{"compound": "C54 TiSi₂(100) surface", "system": "4.8 Å film", "method": "WC", "remark": "doubtful: it includes the strain energy of another functional's geometry", "specific surface energy [J/m2]": 2.28}
{"compound": "MnP-type IrSi(001) surface", "system": "12.6 Å film", "method": "revPBE", "WF [eV]": 4.67, "measured": "IrSi (Pnma): work function 5.08 eV (photoemission in UHV)"}
{"compound": "InS", "space_group": "C2/m, monoclinic", "system": "two-dimensional crystal, 3 layers", "method": "PBEsol+D3", "electron affinity (EA) [eV]": 3.97}
{"compound": "GeBiSbTe₄", "space_group": "R3m, rhombohedral", "system": "two-dimensional crystal, 2 layers", "method": "LDA", "remark": "doubtful", "WF [eV]": 4.36}
{"compound": "TaMo₅", "space_group": "P4/mmm, tetragonal", "method": "GGA-PBE", "cell length a [Å]": 3.184, "c [Å]": 9.567, "crystal density [g/cc]": 11.31, "mean nearest-neighbour distance [Å]": 2.748, "average distance from Ta to its 8 nearest neighbors [Å]": 2.790}
{"compound": "WMoSe₃Te", "space_group": "Pmn2₁, orthorhombic", "method": "PET-OMAD-S+D3(BJ) (machine-learned potential)", "atomic volume [Å3/atom]": 19.8}
{"compound": "face-centered cubic Co(111) surface", "system": "10.1 Å film", "method": "GGA-PBE", "mean nearest-neighbour distance [Å]": 2.447, "film thickness (nucleus to nucleus) [Å]": 8.039, "min. internuclear distance [Å]": 2.437}
{"compound": "W₃MoSeS₅Te₂", "space_group": "Pm, monoclinic", "method": "r2SCAN+D3(BJ)", "atomic volume [Å3/atom]": 20.3}
{"compound": "Pd4Ni2SnGe2", "space_group": "Pm", "method": "MACE-MPA-0 (machine-learned potential)", "remark": "doubtful: the cell and its end members may not have kept one structure", "enthalpy of mixing ΔH_mix from the Amm2 end members Pd₄Ni₂Ge₃ and Pd₄Ni₂Sn₃ [meV per atom]": -10.77}
{"compound": "A-type Sc₂O₃(112̄0) surface", "system": "10.1 Å film", "method": "HSE06", "theoretical band gap [eV]": 4.38, "measured": "bulk Sc2O3 (bixbyite, Ia-3): band gap 6.3 eV"}
{"compound": "SnSi", "space_group": "F-43m", "method": "GFN1-xTB (tight binding)", "atomic volume [Å3/atom]": 27.4}
{"compound": "CoPtNi₂Si₄", "space_group": "Pm, monoclinic", "method": "PET-OMat-S (machine-learned potential)", "ΔH_f [eV per atom]": -0.54}
{"compound": "GeHfO4", "space_group": "P63mc", "system": "neutral O vacancy (site 2 of 2), 36-atom cell, from the pure elements", "method": "r²SCAN", "formation enthalpy [eV]": 4.43}
{"compound": "SiC", "space_group": "I4̄m2, tetragonal", "system": "neutral antisite Si on the C sublattice (SiC), under -1.2% of biaxial strain in the (001) plane, 32-atom cell", "method": "GGA-PBE", "theoretical largest gap near E_F [eV]": 0.356, "theoretical HOMO-LUMO energy gap ΔE_HL [eV]": 0.356, "measured": "undoped SiC (6H, P63mc): band gap 3.0 eV (300 K, indirect)"}
{"compound": "ordered Cd₀.₅Zn₀.₅O(112̄0) surface", "space_group": "P3m1, trigonal", "system": "10.1 Å film", "method": "MACE-MPA-0 (machine-learned potential)", "specific surface energy [J/m2]": 0.58}
{"compound": "Sc₈AlGaN₁₀", "space_group": "R3̄m, rhombohedral", "method": "r²SCAN", "remark": "doubtful: it includes the strain energy of another functional's geometry", "ΔH_f [eV per atom]": -1.89}
{"compound": "BaCuGaP₂(100) surface", "space_group": "I4̄m2, tetragonal", "system": "4.0 Å film", "method": "GGA-PBE", "electron affinity (EA) [eV]": 3.37}
{"compound": "Hf2TiC3", "space_group": "I4/mmm", "system": "(110) surface, 9.1 Å film", "method": "rev-vdW-DF2", "remark": "doubtful: it includes the strain energy of another functional's geometry", "specific surface energy [J/m2]": 2.00}
{"compound": "vacancy-ordered double perovskite K2PtBr6", "space_group": "Fm-3m", "system": "(111) surface, 6.1 Å film", "method": "GGA-PBE", "specific surface energy [J/m2]": 0.05}
{"compound": "ordered Si₂.₅Ge₀.₅C₂", "space_group": "Cm, monoclinic", "method": "GGA-PBE", "ΔH_f [eV per atom]": 0.55}
{"compound": "ZnP2O6", "space_group": "C2/c", "system": "(001) surface, 4.7 Å film", "method": "RPBE", "specific surface energy [J/m2]": 0.71}
{"compound": "α-CsPbI₃", "method": "GGA-PBE", "directionally averaged hole effective mass (harmonic mean) [m₀]": 0.155}
{"compound": "SnBiSbTe₄", "space_group": "C2/m, monoclinic", "method": "rev-vdW-DF2", "atomic volume [Å3/atom]": 33.3}
{"compound": "SnGeSiN4", "system": "(100) film, about 14 Å thick (on the ordered crystal's own axes)", "method": "HSE06", "electron affinity (EA) [eV]": 4.83}
{"compound": "HfZrTiN₃(010) surface", "space_group": "Imm2, orthorhombic", "system": "6.7 Å film", "method": "PET-OMat-S (machine-learned potential)", "specific surface energy [J/m2]": 1.13}
{"compound": "HfZrTi₂N₂", "space_group": "Cmmm, orthorhombic", "method": "r²SCAN", "mean density of states in a window of roughly ±0.4 eV centred on E_F [states/eV per atom]": 0.468}
{"compound": "MnHgTe₂(112̄0) surface", "space_group": "R3m, rhombohedral", "system": "9.1 Å film", "method": "GGA-PBEsol", "remark": "not the ground state", "maximum spin magnetic moment on a single atom [μ_B]": 4.162}
{"compound": "ordered Hf₀.₅Ti₀.₅O₂", "space_group": "P4̄2₁m, tetragonal", "method": "HSEsol", "theoretical band gap [eV]": 3.78, "measured": "Hf0.5Ti0.5O2 (orthorhombic, Pbcn): optical gap 3.42 eV (film, annealed, indirect allowed transition, XPS Hf:Ti 0.38:0.62, optical absorption)"}
{"compound": "Cd2ZnTe3", "space_group": "Cc", "method": "Stillinger-Weber (force field)", "atomic volume [Å3/atom]": 32.0}
{"compound": "ordered Ge₀.₅Si₀.₅O₂(100) surface", "space_group": "C2, monoclinic", "system": "4.2 Å film", "method": "HSE06@PBE", "electron affinity (EA) [eV]": 3.50}
{"compound": "Na₄Ni₂AlGaF₁₄", "space_group": "C2/m, monoclinic", "method": "GGA-PBEsol", "remark": "not the ground state", "average distance from Al to its 6 nearest neighbors [Å]": 1.816}
{"compound": "ZnO", "space_group": "F4̄3m, cubic", "system": "neutral Li in an interstitial position (Liᵢ), 32-atom cell", "method": "GGA-PBE", "theoretical largest gap near E_F [eV]": 0.605, "theoretical HOMO-LUMO energy gap ΔE_HL [eV]": 0.000, "measured": "undoped ZnO (zinc blende, F-43m): band gap 3.27 eV"}